Formula	Symmetry	Case	Method	Remark	Result	expt.
cubic ZnGe₂	Fm3̄m	-	optB88-vdW	-	volume 20.0 Å³/atom	-
tetragonal Ti₃Ir₂Pt	P4/mmm	+2.4% biaxial strain in the (001) plane, other dimensions held	HSE06	doubtful: the k-mesh, or the interpolation on it, may be too coarse	wavenumber of the lowest-lying optical phonon at the Brillouin zone centre (negative if imaginary) -28.07 cm^-1	-
cubic MgAu₂Sn	Fm3̄m	-	PET-OMat-S (machine-learned potential)	-	E_form -0.34 eV atom⁻¹	-
wolframite-type GaTaO4	P2/c	+1.2% biaxial strain in the (001) plane	B3LYP	-	volume 11.0 Å³/atom	-
chalcopyrite CuGaTe₂	-	-0.75% uniaxial strain along [001]	PBEsol	-	wavenumber of the lowest-lying optical phonon at the Brillouin zone centre (negative if imaginary) 55.34 cm^-1	-
ZnPt2In	Pmm2	+1% biaxial strain in the (010) plane	PBEsol	-	average DOS within approximately ±0.2 eV of the Fermi level 0.274 states/eV per atom; Fermi velocity averaged over the Fermi surface 10.24 10⁵ m/s; strain energy E_s 2.394 meV/atom; direction-averaged in-plane stress σ_ip (positive for tension) 2.258 GPa	-
rhombohedral In₂Ga₂AsP₃	R3m	-	r2SCAN	-	highest phonon frequency at q = 0 for the cell used in the calculation 468.1 cm^-1; mixing enthalpy with respect to R3̄m InGaP₂ and R3̄m InGaAs₂ 1.390 meV/atom	-
Sc2YAl2N5	R-3m	-	PET-MAD-S 1.6 (machine-learned potential)	-	second-order elastic constant C44 136.0 GPa; Poisson's ratio ν_H in the Hill approximation 0.220; longitudinal sound speed in the polycrystalline material 9.104 km s⁻¹; transverse acoustic velocity v_T in polycrystalline form 5.456 km s⁻¹; θ_D from elastic constants 815.6 K	-
hexagonal LiSrAs	P6̄m2	-	PBEsol+D3(BJ)	-	electron effective mass 0.75 mₑ	-
triclinic VTaGe₄	P1̄	-	optB88-vdW	-	volume 16.3 Å³/atom	-
tetragonal PtIr₂Cu	P4/mmm	-	rev-vdW-DF2	-	calculated bandgap energy 0.00 eV	-
La2CoGe	R3m	-	LDA	-	average DOS within approximately ±0.2 eV of the Fermi level 1.092 states/eV per atom; Fermi velocity averaged over the Fermi surface 2.202 10⁵ m/s	-
cubic MgTe	F4̄3m	+2.4% biaxial strain in the (001) plane	MACE-MPA-0+D3(BJ) (machine-learned potential)	-	volume 33.1 Å³/atom	unstrained MgTe (P63mc): volume 32.42 Å³/atom (diffraction)
monoclinic Ba₄FeCuO₆	C2/m	-	sX-LDA	doubtful	largest on-site spin moment 4.032 μ_B	-
tetragonal BaPdAlSi₂	I4mm	-	HSE06	without LO-TO splitting	highest Γ-point phonon frequency 308 cm^-1	-
orthorhombic RbPtH₂	Cmcm	-	r2SCAN+D3(BJ)	-	volume 19.5 Å³/atom	-
tetragonal MgIn₂SnAs₄	I4̄2m	+1.5% biaxial strain in the (001) plane	rMGGAC	doubtful: the run may have ended in a false, metastable or unconverged electronic or spin state	calculated bandgap energy 1.32 eV	-
PbCdSnSe3	P3m1	-	HSE06	without LO-TO splitting	highest Γ-point phonon frequency 162 cm^-1	-
cubic Fr₂CsAgF₆	Fm3̄m	-	PBEsol	-	wavenumber of the lowest-lying optical phonon at the Brillouin zone centre (negative if imaginary) -44.13 cm^-1	-
cubic Ti₆PdPt	Pm3̄	+2.25% biaxial strain in the (110) plane, other dimensions held	r2SCAN	-	wavenumber of the lowest-lying optical phonon at the Brillouin zone centre (negative if imaginary) 114.0 cm^-1	-
orthorhombic BaO₂	Immm	-	vdW-DF2	without LO-TO splitting	highest Γ-point phonon frequency 742 cm^-1	BaO2 (I4/mmm): highest zone-centre phonon 843 cm⁻¹ (powder, Raman)
MgCdGe2P3As	P1	+4.5% uniaxial strain along [010], other dimensions held	HSE06	-	calculated smallest direct gap 1.549 eV	-
cubic Sr₂AuAs	Fm3̄m	-	PET-MAD-S 1.6 (machine-learned potential)	-	E_form -1.09 eV atom⁻¹	-
cubic HfRu₃B	Pm3̄m	-	LDA	without LO-TO splitting	highest Γ-point phonon frequency 685 cm^-1	-
tetragonal Mg₃SnTe₄	P4/mmm	-	PET-OMat-S (machine-learned potential)	without LO-TO splitting	highest Γ-point phonon frequency 199 cm^-1	-
tetragonal VAsO₅	P4/nmm	-	MN12-SX	-	calculated bandgap energy 3.77 eV	-
rhombohedral K₂RbYI₆	R3	-	optPBE-vdW	doubtful: it includes the strain energy of another functional's geometry	E_form -1.79 eV atom⁻¹	-
rhombohedral VPbO₂	R3̄m	+1% uniaxial strain along [11-20]	SevenNet-l3i5 (machine-learned potential)	without LO-TO splitting	highest Γ-point phonon frequency 476 cm^-1	-
cubic MnFeNiGa	F4̄3m	-	WC	-	magnetization M 1.00 μ_B/atom	saturation moment per atom 0.8625 μB (5 K, SQUID magnetometry)
hexagonal Zr₃RuAl₃Sn₂	P6̄2m	-	PBEsol	-	electrical resistivity at 300 K 84.6 μΩ cm	-
AlIn3NP3	Cm	+3.6% shear strain between [100] and [010]	r2SCAN	-	strain energy E_s 2.777 meV/atom; τ 1.160 GPa	-
cubic Hf₄CF₃	Pm3̄m	-	HSE06	-	volume 13.5 Å³/atom	-